Simulation summary

formula & space group & measured & theory & mean atomic volume [A^3/atom] \\
\hline
Na$_5$Ru$_3$O$_{10}$ & C2/m, monoclinic & - & r2SCAN & 12.7 \\
MnTe & P$\bar{3}$m1, trigonal & MnTe (P63/mmc): volume = 26.62 Å³/atom (diffraction) & r2SCAN+rVV10 & 29.9 \\
Ba$_2$MnPb$_2$ & Ibam, orthorhombic & - & r2SCAN & 38.7 \\
NaMnFeO4 & Pc & - & r2SCAN+U & 12.0 \\